DFT results

rhombohedral Ga$_5$NP$_4$ (#160) was studied in LAK (remark: doubtful: so small a gap may close between the k-points), where its calculated band-gap energy equals 0.07 eV.
cubic CaLaRu$_2$O$_6$ (#225) (constrained to the BaLaRu$_2$O$_6$ lattice) was studied in PBE, where its density of electronic states g(E) within roughly 0.2 eV on either side of the Fermi level equals 0.490 states/eV per atom, its spin polarisation near the Fermi level equals -51.08 % and its maximum site-projected spin moment equals 1.252 μB.
hexagonal BaFe$_2$O$_4$ (barium monoferrite) (#182) was studied in PBE, where its maximum site-projected spin moment equals 3.625 μB. When BaFe2O4 (Cmc21) is measured, the ordered moment is 4.58 μB (for Fe).
InGaP2 (P3m1) was studied in r2SCAN, where its electron band mass equals 0.09 m0. As measured, InGaP2 (alloy, F-43m) has an electron mass of 0.092 m_e (film, optically detected cyclotron resonance).